First-principles data

| Formula | Space group | Functional | Volume [Å³ per atom] | experimental value |
|---|---|---|---|---|
| AlGaAs2 | P4/mmm, No. 123 | PET-MAD-S 1.6 (machine-learned potential) | 18.6 | - |
| In3Al3S2Se4 | Cm, No. 8 | PBE+D3(BJ) | 25.6 | - |
| MoWReS6 | Cm | PBE+D3(BJ) | 17.1 | - |
| PdNiSi | P3m1, No. 156 | PBEsol | 12.6 | - |
| Ta4SeS | P4mm, No. 99 | PBEsol | 17.4 | - |
| sulvanite-type Cu3TaSe4 | - | PET-OMat-S (machine-learned potential) | 23.3 | - |
| Pd2GeSi | Pmn21, No. 31 | PET-MAD-S 1.6 (machine-learned potential) | 15.5 | - |
| trigonal BaSi2 | P-3m1, No. 164 | PBEsol | 24.6 | volume = 25.20 Å³/atom (diffraction) |